First-principles data

gamma-Mg₂SiO₄, [001] axis strained uniaxially by +2%; PET-OMAD-S+D3(BJ) (machine-learned potential); volume 9.4 Å^3/atom [experiment: unstrained Mg2SiO4 (Fd-3m): volume 9.36 Å³/atom (diffraction)]